{"compound": "defect pyrochlore silver tantalate", "system": "ε_biax = -1.2% in the (110) plane", "method": "MACE-MPA-0 (machine-learned potential)", "strain energy Es [meV per atom]": 3.094, "average in-plane stress (tensile positive) [GPa]": -2.829}
{"compound": "Cs2TaBiS6", "space_group": "Fm-3m, no. 225", "method": "PET-OMAD-S (machine-learned potential)", "frequency of the lowest Γ-point optical mode (negative values denote imaginary frequencies) [1/cm]": -74.89}
{"compound": "ordered Si1.5Ge3.5C", "space_group": "Cm, no. 8", "method": "PET-OMAD-S (machine-learned potential)", "B0 [GPa]": 92}
{"compound": "Si", "space_group": "C2/m", "system": "+1.2% uniaxial strain along [100]", "method": "GFN1-xTB (tight binding)", "frequency of the lowest Γ-point optical mode (negative values denote imaginary frequencies) [1/cm]": 89.54}
{"compound": "BiSb5Te9", "system": "ultrathin sheet", "method": "WC", "me* [m_e]": 0.09}
{"compound": "α-tellurium dioxide", "method": "DFT (PBEsol)", "cell parameter a [angstrom]": 4.821, "cell parameter along the c axis [angstrom]": 7.447, "volumetric mass density [g cm⁻³]": 6.125, "longest O bond length in the first coordination shell [angstrom]": 2.132, "experimental value": "a = 4.81, c = 7.613 Å (paratellurite, tetragonal), density = 6 g/cm³ (paratellurite, 293 K)"}
{"compound": "ordered Ta0.4Nb0.6C", "space_group": "R-3m, no. 166", "method": "DFT-LDA", "density of states within about 0.2 eV of the Fermi energy [states/eV per atom]": 0.357}
{"compound": "LiCrO2", "space_group": "C2/m", "method": "MACE-MPA-0 (machine-learned potential)", "remark": "doubtful", "average volume per atom [A^3/atom]": 9.3, "experimental value": "LiCrO2 (R-3m): volume = 8.76 Å³/atom (diffraction)"}
{"compound": "BaSrBi", "space_group": "Imm2, no. 44", "method": "WC", "remark": "doubtful: it includes the strain energy of another functional's geometry", "ΔEf [eV per atom]": -0.80}
{"compound": "TiSiC2", "space_group": "Cm", "system": "at 6 GPa", "method": "PET-OMAD-S (machine-learned potential)", "average volume per atom [A^3/atom]": 11.3}
{"compound": "BHfN2Cl", "space_group": "I-4m2, no. 119", "method": "r2SCAN meta-GGA", "me* [m_e]": 1.35}
{"compound": "Ge2SSe", "space_group": "Pmn21", "method": "SCAN", "theoretical band gap Eg [eV]": 0.91, "experimental value": "Ge2SSe (alloy, Pnma): band gap = 1.28 eV (optical absorption)"}
{"compound": "ordered Sn0.125Si0.875", "space_group": "R3m, no. 160", "method": "r2SCAN meta-GGA", "remark": "without LO-TO splitting", "ω_max(Γ) [1/cm]": 501}
{"compound": "ordered Cd0.75Zn0.25S", "space_group": "P-43m, no. 215", "system": "pressure: 3 GPa", "method": "DFT-LDA", "theoretical band gap Eg [eV]": 1.27}
{"compound": "Ba2Sc4ZrNbO12", "space_group": "Pm", "method": "DFT (PBEsol)", "average volume per atom [A^3/atom]": 12.5}
{"compound": "Pb2ZrTiO6 (PZT 50/50)", "space_group": "Pmm2, no. 25", "system": "input geometry: Pmm2, No. 25", "method": "MACE-MPA-0 (machine-learned potential)", "average volume per atom [A^3/atom]": 14.7}
{"compound": "GeSi3C3Sn", "space_group": "P3m1, no. 156", "system": "pressure: 9 GPa", "method": "GFN1-xTB (tight binding)", "average volume per atom [A^3/atom]": 13.3}
{"compound": "Pd2BiSn", "space_group": "P-6m2", "method": "PET-OMAD-S (machine-learned potential)", "Hill shear modulus [GPa]": 25.10, "Young's modulus (Voigt–Reuss–Hill average) [GPa]": 69.70, "second-order elastic constant C11 [GPa]": 121.0, "second-order elastic constant C12 [GPa]": 95.58, "second-order elastic constant C13 [GPa]": 89.30, "second-order elastic constant C33 [GPa]": 148.3}
{"compound": "GaBAs2", "space_group": "P-4m2", "method": "HSE06@PBE", "theoretical minimum direct band gap [eV]": 1.369}
{"compound": "Ge2Sb2Te5 (GST-225)", "space_group": "Cm, no. 8", "system": "+3% uniaxial deformation along [001]", "method": "PET-MAD-S 1.6 (machine-learned potential)", "strain energy Es [meV per atom]": 4.188, "stress along the uniaxial loading direction (positive for tension) [GPa]": 1.358}
{"compound": "InAlO3", "space_group": "R3m", "method": "vdW-DF2", "remark": "without LO-TO splitting", "ω_max(Γ) [1/cm]": 602}
{"compound": "YGe2SbTe5", "space_group": "P3m1, no. 156", "system": "ε_biax = +0.75% in the (0001) plane", "method": "HSE06@PBE", "theoretical band gap Eg [eV]": 0.74}
{"compound": "SbAgO3", "space_group": "Fd-3m, no. 227", "method": "DFT (PBE)", "remark": "doubtful: it includes the strain energy of another functional's geometry", "ΔEf [eV per atom]": -0.76}
{"compound": "Ba2AlTaO6 (barium aluminum tantalate)", "space_group": "P4/mmm, no. 123", "method": "SevenNet-l3i5+D3(BJ) (machine-learned potential)", "B0 [GPa]": 157}
{"compound": "BaSrZr2O6", "space_group": "P4/mmm", "method": "DFT (PBEsol)", "theoretical minimum direct band gap [eV]": 3.469}
{"compound": "CdMnS2", "space_group": "R3m, no. 160", "method": "DFT (PBE)", "remark": "not the ground state", "magnetization M [μB/atom]": 1.25}
{"compound": "Be3ZnO3Se", "space_group": "Pm, no. 6", "method": "DFT (PBEsol)", "cell parameter a [angstrom]": 5.156, "length of lattice vector b [angstrom]": 3.133, "cell parameter along the c axis [angstrom]": 5.395, "volumetric mass density [g cm⁻³]": 4.196, "nearest-neighbor distance averaged over all atoms [angstrom]": 1.731, "lattice angle β of the conventional cell [°]": 94.91}
{"compound": "ScTiCu2", "space_group": "P4/mmm, no. 123", "method": "DFT-LDA", "density of states within about 0.2 eV of the Fermi energy [states/eV per atom]": 1.194, "mean Fermi speed [10⁵ m/s]": 2.257, "near-EF spin polarization [%]": 15.56, "maximum local spin moment [μ_B]": 0.364}
{"compound": "Ag3BO3 (silver orthoborate)", "space_group": "R-3c, no. 167", "method": "DFT (PBE)", "average volume per atom [A^3/atom]": 14.4, "experimental value": "volume = 13.59 Å³/atom (diffraction)"}
{"compound": "SnSi2", "space_group": "Imm2, no. 44", "system": "applied [010]–[001] shear of +2.25%", "method": "DFT (PBE)", "nearest-neighbor distance averaged over all atoms [angstrom]": 2.453, "minimum first-shell coordination distance d_min of Sn [angstrom]": 2.597, "longest Sn bond length in the first coordination shell [angstrom]": 2.641}
{"compound": "ordered W0.5Mo0.5O3", "space_group": "P2_1, no. 4", "system": "ε_biax = -1% in the (001) plane", "method": "PET-MAD-S 1.6 (machine-learned potential)", "strain energy Es [meV per atom]": 2.061, "average in-plane stress (tensile positive) [GPa]": 0.497}
{"compound": "MgGeN2 (magnesium germanium nitride)", "space_group": "P3m1, no. 156", "system": "+3% biaxial strain parallel to (0001), zero out-of-plane strain", "method": "PET-OMAD-S (machine-learned potential)", "remark": "without LO-TO splitting", "ω_max(Γ) [1/cm]": 773}